Experiment gives CuPS3 (P42/mnm) at ambient pressure a = 5.256, c = 15.066 Å (X-ray diffraction). hybrid DFT (HSE06) gives CuPS3 in P4_2/mnm (at 3 GPa) a lattice parameter a of 5.128 Å, a lattice parameter c of 14.95 Å, a crystal density of 3.221 g/cm³, an average nearest-neighbour interatomic distance of 2.072 Å, a shortest center-to-vertex distance in the P coordination polyhedron of 1.997 Å and a maximum first-shell bond length around phosphorus of 2.094 Å. DFT-PBEsol gives In4P2BiSb in Pmm2 (-0.5% uniaxial strain along [100]) an energy relative to the unstrained structure of 0.224 meV atom⁻¹ and a longitudinal stress in uniaxial tension (+) or compression (−) of -0.336 GPa. hybrid DFT (HSE06) gives AlGa in Cmcm (remark: doubtful: it relaxed to a cell whose proportions differ from the given one's by over 8%; without LO-TO splitting) a highest optical phonon frequency at Γ of 277 1/cm. DFT (r2SCAN) gives Ca3Cd in Cmcm an enthalpy of formation of -0.2 eV/atom. DFT (r2SCAN) predicts that CdMn2SSe2 in Imm2 (remark: not the ground state) has a net spin moment of 1.7 μ_B/atom. DFT (LDA) predicts that HfPt2 in I4/mmm has an electronic density of states near the Fermi level (within about 0.2 eV) of 0.571 states/eV per atom and an average electron speed at the Fermi level of 4.247 10⁵ m/s. EAM (force field) gives MoFe4Au in F-43m an incompressibility of 200 GPa. PBEsol+DMFT predicts that CaPdO3 in P6_3/mmc has a largest local d moment surviving at long times in the paramagnet of 0.000 μ_B and a largest unscreened (instantaneous) d-shell local moment of 1.105 μ_B. DFT (r2SCAN) gives Pb7SSe5Te in R3m (+1.5% uniaxial strain along [0001]) a lattice parameter a of 4.362 Å, a lattice parameter c of 76.27 Å, a crystal density of 7.947 g/cm³, an average nearest-neighbour interatomic distance of 3.088 Å, a shortest center-to-vertex distance in the Se coordination polyhedron of 3.090 Å and a maximum first-shell bond length around selenium of 3.101 Å. DFT (LDA) gives YLuIn2O6 in P-3m1 (remark: doubtful) an orientationally averaged effective hole mass (harmonic average) of 1.246 m0. MACE-MPA-0 (machine-learned potential) gives Ru3Ni2Co2 in R-3m (remark: without LO-TO splitting) a highest optical phonon frequency at Γ of 247 1/cm. hybrid DFT (HSE06) gives NaTaO3 (sodium tantalum oxide) in Pnma (at 3 GPa) an effective mass of electrons of 1.34 m0. PBEsol+DMFT gives TaCrNb2C4 in C2/m a theoretical band-gap energy of 0.0 eV. DFT-PBEsol gives In2Sb2Al3As7 in R3m an electronic density of states near the Fermi level (within about 0.4 eV) of 0.332 states/eV per atom. DFT (r2SCAN) gives Mn3FeCo2Ni6 in Pmm2 (-2% biaxial strain in the (001) plane) (remark: doubtful: it relaxed to a cell whose proportions differ from the given one's by over 8%) a theoretical band-gap energy of 0.0 eV. PET-OMAD-S (machine-learned potential) predicts that Cu2CdSiSe2Te2 in Fmm2 (-2.25% biaxial strain in the (100) plane) has an energy relative to the unstrained structure of 7.418 meV atom⁻¹ and a mean in-plane normal stress in the tension-positive convention of -2.160 GPa. DFT-PBEsol predicts that MgHf2O5 in Cmcm (on the lattice of MgNb2O5) has an absorption edge at α = 10 μm⁻¹ of 5.412 eV, a reflectance at 589 nm of 12.06 %, a real part of the complex refractive index at 589 nm of 2.064, an extinction coefficient at 589 nm of 0.000, a real part of the complex refractive index at 193 nm of 2.476 and an extinction coefficient at 193 nm of 0.891. SevenNet-l3i5 (machine-learned potential) gives WCo4 in I4/m an enthalpy of formation of -0.1 eV/atom. hybrid DFT (HSE06) gives NaVN2 in Fd-3m a theoretical direct gap Eg,dir of 1.345 eV. DFT (r2SCAN) gives CaMnO2 in Pmmn (at 2 GPa) a largest local spin magnetic moment μ_spin of 4.382 μ_B. DFT-PBEsol gives Ni3PdSn3 in Cm a lattice parameter a of 11.88 Å, a b of 4.058 Å, a lattice parameter c of 5.039 Å, a crystal density of 9.302 g/cm³, an average nearest-neighbour interatomic distance of 2.510 Å and a lattice angle β of the conventional cell of 110.2 °. DFT-PBEsol gives Ba2CuPd3Zn4 in C222 (+1% uniaxial strain along [100]) an electronic density of states near the Fermi level (within about 0.2 eV) of 0.453 states/eV per atom, an energy relative to the unstrained structure of 0.139 meV atom⁻¹ and a longitudinal stress in uniaxial tension (+) or compression (−) of 0.266 GPa. hybrid DFT (HSE06) predicts that V4GaC2As in P-6m2 has an enthalpy of formation of -0.7 eV/atom. DFT-PBEsol gives Rh2Pd2SbAs in P4mm (+2% uniaxial strain along [110], other dimensions held) an electronic density of states near the Fermi level (within about 0.2 eV) of 0.159 states/eV per atom, an energy relative to the unstrained structure of 4.856 meV atom⁻¹ and a longitudinal stress in uniaxial tension (+) or compression (−) of 4.632 GPa. DFT (LDA) gives Cu6GaSb in Pmm2 a theoretical band-gap energy of 0.0 eV. MACE-MPA-0 (machine-learned potential) predicts that Ge2HfZrO6 in Pm has a cell volume per atom of 15 Å3/atom. DFT (r2SCAN) gives CdSnBr6 in R-3 a lattice parameter a of 6.724 Å, a lattice parameter c of 18.43 Å, a crystal density of 4.907 g/cm³ and an average nearest-neighbour interatomic distance of 2.660 Å. EAM (force field) predicts that Ni7Au2 in P-31m (remark: without LO-TO splitting) has a highest optical phonon frequency at Γ of 257 1/cm. DFT (r2SCAN) gives TaTiNb5Pd in Immm (-1.2% uniaxial strain along [100]) a maximum first-shell bond length around palladium of 2.822 Å and an average strain perpendicular to the loading direction of 0.482 %. optB86b-vdW gives FeIn4 in Im-3m an enthalpy of formation of 0.1 eV/atom. MGGAC predicts that CrB (chromium monoboride) in Cmcm (+1.5% shear strain between [001] and [100]) has an electronic density of states near the Fermi level (within about 0.2 eV) of 0.607 states/eV per atom and an average electron speed at the Fermi level of 3.564 10⁵ m/s. SevenNet-l3i5 (machine-learned potential) predicts that LaSiNbO6 in P-31c has an incompressibility of 152 GPa.